MgCd4STe4 in Cm was studied in MACE-MPA-0 (machine-learned potential), where its enthalpy of formation equals -0.59 eV per atom.
tantalum niobium tungsten oxide (Ta2NbWO8) in Pmmm was studied in DFT-LDA (remark: doubtful: the cell and its end members may not have kept one structure), where its alloy formation enthalpy from the Pmmm parent compounds TaNbO4 and TaWO4 equals 5.897 meV atom⁻¹.
A W substitutional on Zr (site 1 of 2) in zirconium molybdenum carbide (Zr4MoC5) in R-3m (sublattice concentration 1/12) was studied in GGA-PBE, where its a-axis lattice constant equals 3.268 Å, its lattice parameter c equals 39.90 Å, its doped-site bond distance d_avg, averaged over the 6 nearest neighbours equals 2.240 Å and its relative change in volume per atom equals -1.141 %.
A Pb substitutional on Al in alpha-lithium aluminium oxide in R-3m (-0.75% (0001) biaxial strain ({111} of the parent cubic lattice), 1 out of 7 replaced) was studied in HSE06@PBE (remark: doubtful), where its theoretical max. energy gap near EF equals 3.256 eV.
Within PET-OMAD-S+D3(BJ) (machine-learned potential), ordered AgBr0.5Cl0.5 in P4/mmm is found to have a cell volume per atom of 20.6 Å³ per atom.
Within PET-OMat-S+D3(BJ) (machine-learned potential), SeS2 (selenium disulphide) in C2 (remark: doubtful: the cell and its end members may not have kept one structure) is found to have a ΔE_mix vs. P3221 Se and P3221 S of 23.30 meV atom⁻¹.
Within PET-OMAD-S+D3(BJ) (machine-learned potential), a (010)-oriented surface of ordered In0.5Al0.5N in Pna21 (d_slab = 10.0 Å) is found to have a surface energy γ of 2.26 J/m2.
A thin (010)-oriented layer of Ta-W compound TaW (~9 Å slab cut parallel to {110} of the cubic parent structure, with Mo occupying the outermost Ta sites) was studied in GGA-PBE, where its work function φ equals 4.56 eV.
Measurements on NaNbO3 (orthorhombic perovskite, Pbcm) find a formation enthalpy of -1299 kJ/mol (powder, 298 K, oxide melt solution calorimetry with thermochemical cycle). Within MACE-MPA-0+D3(BJ) (machine-learned potential), ilmenite-type sodium metaniobate in R-3 is found to have an enthalpy of formation of -2.61 eV per atom.
Within GGA-PBEsol, a Sb substitutional on Ge in WGeSi in I4mm (Sb doping level: 11.1%) is found to have a density of states N(E) averaged over approximately EF ± 0.4 eV of 0.208 states/eV per atom.
The neutral As vacancy in GaAs (gallium monoarsenide) in I-4m2 (-3% biaxial (001) strain, 32-atom supercell, As-rich conditions) was studied in r2SCAN meta-GGA (remark: doubtful: it includes the strain energy of another functional's geometry), where its E_f equals 3.14 eV.
Within GGA-PBEsol, a Cd substitutional on Mg (site 2 of 2) in ordered Mg0.8Zn0.2O in R-3m (sublattice concentration 1/16) is found to have an a-axis lattice constant of 3.011 Å, a lattice parameter c of 36.81 Å, a doped-site bond distance d_avg, averaged over the 6 nearest neighbours of 2.238 Å and a relative change in volume per atom of 2.305 %.
Within GGA-PBEsol, the (100) surface of AuCuAl4 in I422 (12.3 Å film) is found to have a density of states N(E) averaged over approximately EF ± 0.2 eV of 0.373 states/eV per atom.
Within GGA-PBE, a (11-20)-oriented surface of Co-Ag compound CoAg in P-6m2 (d_slab = 6.8 Å) is found to have a density of states N(E) averaged over approximately EF ± 0.2 eV of 1.093 states/eV per atom, a spin polarization P close to the Fermi level of -71.33 % and a largest atomic spin magnetic moment of 1.860 Bohr magnetons.
Measurements on MgO (Fm-3m) find an ionisation energy of 9.1 eV (UPS). A (10-10)-oriented surface of wurtzite magnesium monoxide in P63mc (d_slab = 14.3 Å) was studied in DFT-LDA, where its ionization energy equals 5.74 eV.
When Nb2O5 (phase not stated) is measured, the electron affinity is 4.33 eV. The (100) surface of R-Nb2O5 in C2/m (19.4 Å film) was studied in GGA-PBEsol, where its electron affinity equals 4.46 eV.
A (10-10)-oriented surface of 2H-carborundum (hydrogen-terminated film, 13.4 Å thick) was studied in DFT-LDA, where its electron affinity equals 2.36 eV.
A (11-20)-oriented surface of niobium molybdenum nitride (NbMoN2) in P63/mmc (d_slab = 5.8 Å) was studied in GGA-PBE, where its surface energy γ equals 2.33 J/m2.
An isolated sheet of CdMnBrCl3 was studied in GGA-PBEsol, where its CBM effective mass equals 0.90 m0.
Measurements on HAlO2 (boehmite, Cmcm) find a mean surface energy of 0.5 J/m². A (010)-oriented surface of diaspore (HAlO2) (d_slab = 5.7 Å) was studied in MACE-MPA-0 (machine-learned potential), where its surface energy γ equals 1.28 J/m2.
Within HSE06@PBE, neutral antisite P on the As sublattice in ordered AlP0.5As0.5 in P3m1 (periodic cell with 36 atoms) is found to have a theoretical max. energy gap near EF of 2.427 eV and a theoretical electronic gap between occupied and empty levels of 2.427 eV.
Within DFT-LDA, Y2Sc2AlN5 in Cm is found to have a theoretical band gap Eg of 0.37 eV.
Within GGA-PBEsol, BaSrSbVO6 in F-43m (remark: doubtful) is found to have a density of states N(E) averaged over approximately EF ± 0.4 eV of 0.398 states/eV per atom and a spin polarization P close to the Fermi level of 96.54 %.
Within DFT-LDA, a sheet of Hf2ZrTiS8 in C2/m (1 layer) is found to have an electron affinity of 5.85 eV.
Within PET-OMat-S (machine-learned potential), an I substitutional on Te (site 3 of 3) in a sheet of ordered HfTe1.5S1.5 (at an equibiaxial in-plane strain of +1%, 1 of every 12 replaced) is found to have a substitutional energy of -0.02 eV.
The neutral Se vacancy (site 1 of 4) in NbW3S4Se4 in Pm (24-atom simulation cell, with respect to the elemental phases) was studied in SevenNet-0 (machine-learned potential) (remark: doubtful: it includes the strain energy of another functional's geometry), where its E_f equals 2.83 eV.
A (0001)-oriented surface of corundum-type diindium trisulfide (d_slab = 8.9 Å) was studied in PBEsol+D3(BJ), where its electron affinity equals 5.14 eV.
A (110)-oriented surface of fluorite-type Al2Cu (d_slab = 12.3 Å) was studied in GGA-PBEsol (remark: doubtful: it includes the strain energy of another functional's geometry), where its surface energy γ equals 1.43 J/m2.
Within GGA-PBEsol, a (110)-oriented surface of hieratite (KSF) (d_slab = 11.4 Å) is found to have an ionization energy of 8.32 eV.
ordered Si0.75Ge0.25C in Pm-3m was studied in r2SCAN+rVV10 (remark: doubtful), where its density of states N(E) averaged over approximately EF ± 0.4 eV equals 0.167 states/eV per atom.
sodium lithium chromium oxide (NaLiCrO4) in Cmcm was studied in GGA-PBEsol, where its CBM effective mass equals 5.44 m0.
The neutral In vacancy in indium gallium phosphide (In2Ga5P7) in Imm2 (periodic cell with 28 atoms) was studied in r2SCAN+D3(BJ)-ATM (remark: doubtful: the moment doesn't fit the electron count, so bands are partly filled on this k-mesh), where its total spin moment ms of the cell equals 1.169 Bohr magnetons and its largest atomic spin magnetic moment equals 0.354 Bohr magnetons.